According to PBE0@PBE, CsRbMg2Cl6 (space group P-6m2) (-3% biaxial strain in the (0001) plane, other dimensions held) has a calculated band gap of 7.25 eV. At the GGA-PBEsol level, cubic NbZrF₆ (space group Fm3̄m) (-1.5% biaxial strain in the (001) plane) shows a volume of 17.0 Å³/atom. According to DFT-LDA, orthorhombic ordered Sr₀.₅Ca₀.₅HfO₃ (space group Imm2) has an electron effective mass of 0.64 m_e. At the GGA-PBEsol level, trigonal InCuSe₂ (space group P3m1) (-1% biaxial strain in the (0001) plane) shows a lowest optical phonon at the zone centre (negative if imaginary) of 29.65 cm⁻¹. At the SevenNet-l3i5 (machine-learned potential) level, orthorhombic ZnGe₂O₅ (space group Cmcm) shows a shear modulus (Hill average) of 60.69 GPa, a Young's modulus (Hill average) of 162.3 GPa, a Poisson's ratio (Hill average) of 0.337, a longitudinal speed of sound in a polycrystal of 6.770 km/s, a transverse speed of sound in a polycrystal of 3.356 km/s and an elastic Debye temperature of 501.3 K. Measurements on TaAlO4 (alumotantite, Pbcn) find a density of 7.47 g/cm³. At the GGA-PBE level, orthorhombic TaAlO₄ (space group Cmc2₁) shows a lattice constant a of 3.629 Å, a lattice constant b of 16.12 Å, a lattice constant c of 5.025 Å, a density of 6.146 g/cm³, a mean distance to the nearest neighbour of 1.849 Å and a shortest distance from O to its first shell of neighbours of 1.801 Å. Measurements on CsPbBr3 (Pnma) find a volume of 39.83 Å³/atom (diffraction). At the PET-OMAD-S (machine-learned potential) level, CsPbBr3 (space group Amm2) shows a volume of 39.1 Å³/atom. At the GGA-PBE level, Zn3SSe2 (space group I-4m2) (remark: without LO-TO splitting) shows a highest zone-center phonon of 294 cm-1. According to PET-OMat-S (machine-learned potential), orthorhombic TaCuAgPt (space group Pmmm) has a formation energy of 0.01 eV/atom. At the r²SCAN level, trigonal SrGeTeS₆ (space group P312) shows a volume of 25.0 Å³/atom. At the GW (G0W0@PBE) level, trigonal GaIn₂P₃ (space group P3m1) shows a calculated smallest direct gap of 1.158 eV. According to GGA-PBEsol, EuCdTi2O6 (space group Fm-3m) (at 12 GPa) has a lattice constant a of 7.585 Å, a density of 6.943 g/cm³, a mean distance to the nearest neighbour of 2.053 Å and a mean distance from the Cd site to its 12 nearest neighbours of 2.682 Å. At the GGA-PBE level, orthorhombic Zr₃GeO₈ (space group Cmmm) shows a lowest optical phonon at the zone centre (negative if imaginary) of 70.43 cm⁻¹, a mean electronic relative permittivity of 5.058 and a long-wavelength refractive index (mean over directions) of 2.249. According to r²SCAN, rock-salt MoC (at 10 GPa) has a density of states within about 0.2 eV of the Fermi level of 0.592 states/eV per atom, a mean Fermi velocity of 6.328 10⁵ m/s and an enthalpy relative to the NiAs type structure of 127.9 meV/atom. According to LAK, monoclinic W₃HfO₈ (space group P2/m) (remark: doubtful: it includes the strain energy of another functional's geometry) has a formation energy of -2.39 eV/atom. According to GLLB-SC, orthorhombic LiC (space group Immm) (-1.5% biaxial strain in the (100) plane) has a hole mass (harmonic mean over directions) of 2.085 m_e.